Calculated properties

* GeSi7 [R3m]: GFN1-xTB (tight binding) volume 22 Å³/atom
* SnPbSSe, two-dimensional (2D) nanosheet, under an in-plane biaxial strain of -0.75%: PW91 (remark: doubtful) electron affinity 3.3 eV
* As<sub>2</sub>Te<sub>2</sub>Se, two-dimensional (2D) nanosheet: revPBE ionization potential 4.8 eV
* Al<sub>2</sub>PSb [R3m, No. 160], ε<sub>biax</sub> = -0.5% in the (10-10) plane: HSE computed band gap 1.1 eV
* ZrSiC<sub>2</sub> [P3m1, No. 156]: r²SCAN (remark: doubtful) hole mass (harmonic mean over directions) 2.864 m_e
* In2SeS [C2/m]: LDA computed band gap 0.4 eV
* NaZnO<sub>4</sub> [P2/m, No. 10]: GGA-PBEsol (remark: doubtful: the average over energy may be far from the value at the Fermi level itself, and can even change the other way) density of states within about 0.2 eV of the Fermi level 0.742 states/eV per atom
* Sb (elemental antimony) [Fm-3m, No. 225]: GGA-PBE density 7.422 g/cm³, mean distance to the nearest neighbour 3.377 Å, lattice constant a 4.776 Å, mean distance from the Sb site to its 12 nearest neighbours 3.377 Å [experiment: a = 4.61 Å (diffraction); Sb (hexagonal, R-3m): density 6.69 g/cm³ (293 K)]
* In<sub>3</sub>PSb<sub>2</sub> [I-4m2, No. 119]: MACE-MPA-0 (machine-learned potential) volume 33 Å³/atom
* TiMoN<sub>2</sub> [P3m1, No. 156], ε<sub>biax</sub> = +2.4% in the (0001) plane: PET-OMat-S (machine-learned potential) volume 10 Å³/atom
* Mo3ReS4Se4 [P3m1], under biaxial strain of -2.25% in the (0001) plane: PBE+D3(BJ) density of states within about 0.4 eV of the Fermi level 0.255 states/eV per atom, largest spin moment on one atom 0.000 μB, energy relative to the unstrained cell 12.65 meV/atom, mean in-plane stress, positive in tension -4.428 GPa
* Zr<sub>2</sub>SiN<sub>4</sub> [I-42d, No. 122]: PET-MAD-S 1.6 (machine-learned potential) lowest optical phonon at the zone centre (negative if imaginary) 134.4 cm⁻¹
* In<sub>5</sub>P<sub>3</sub>As<sub>2</sub> [Cm, No. 8], -0.5% uniaxial deformation along [001]: GFN1-xTB (tight binding) volume 27 Å³/atom
* Eu<sub>8</sub>CoGa<sub>3</sub> [P6<sub>3</sub>mc, No. 186]: PBE+U magnetic moment 4.9 μB/atom
* Ga<sub>2</sub>AlAs<sub>3</sub> [P3m1, No. 156], biaxially strained by +2.4% in the (0001) plane, cell otherwise fixed: GGA-PBEsol (remark: doubtful) longest distance from As to its first shell of neighbours 2.500 Å
* Mo<sub>3</sub>WS<sub>8</sub>, two-dimensional (2D) nanosheet, under an in-plane biaxial strain of +1.6%: Stillinger-Weber (force field) energy relative to the unstrained cell 6.001 meV/atom, mean in-plane stress, positive in tension 2.048 N/m